Calculated properties

- MgHf2Zn in P4mm: WC average volume per atom 19 Å³/atom
- BaNiO2 in Cmcm: TPSSh average volume per atom 16 Å³/atom; vs expt.: volume 15.66 Å³/atom (diffraction)
- Ca3InO in Pm-3m, at 6 GPa: GGA-PBEsol average volume per atom 20 Å³/atom
- HfSc3Pd2Au6 in I4mm: r²SCAN average volume per atom 18 Å³/atom